Calculated properties

At the BLYP level, ScYN2 [Fd-3m, no. 227] (remark: doubtful: it includes the strain energy of another functional's geometry) shows an enthalpy of formation of -1.79 eV atom⁻¹. According to SevenNet-l3i5 (machine-learned potential), Al3Ta3C5 [P6_3/mmc, no. 194] has an enthalpy of formation of -0.36 eV atom⁻¹. At the MACE-MPA-0 (machine-learned potential) level, K2AlBZrO6 [R3m, no. 160] shows an enthalpy of formation of -2.69 eV atom⁻¹. According to PBE, PtGe (platinum monogermanide) [P2_13, no. 198] (remark: doubtful: it includes the strain energy of another functional's geometry) has an enthalpy of formation of -0.29 eV atom⁻¹. In the lab, PtGe (Pnma) shows a formation enthalpy of -90.79 kJ/mol, or -0.4705 eV/atom (direct synthesis calorimetry). According to PET-OMat-S (machine-learned potential), Co2NCl [P-4m2] has an enthalpy of formation of 0.01 eV atom⁻¹. According to PET-OMat-S (machine-learned potential), Ga4N2PAs [Pm, no. 6] has an enthalpy of formation of -0.14 eV atom⁻¹. According to LDA, ordered Ta0.5Nb0.5O2 [Cmmm, no. 65] (remark: doubtful: it includes the strain energy of another functional's geometry) has an enthalpy of formation of -2.94 eV atom⁻¹. At the AM05 level, TiMg2SiO6 [Cm, no. 8] shows an enthalpy of formation of -2.82 eV atom⁻¹. According to PBE, InMn3N [Pm-3m, no. 221] has an enthalpy of formation of -0.14 eV atom⁻¹. According to LDA, Ge2Ga2Te5 [P-3m1, no. 164] (remark: doubtful: it includes the strain energy of another functional's geometry) has an enthalpy of formation of -0.08 eV atom⁻¹. At the PBE level, AgCo2Ni [P4/mmm, no. 123] shows an enthalpy of formation of 0.33 eV atom⁻¹. At the revPBE level, Ti4LaBa2NaO12 [P4/mmm, no. 123] (remark: doubtful: it includes the strain energy of another functional's geometry) shows an enthalpy of formation of -2.86 eV atom⁻¹.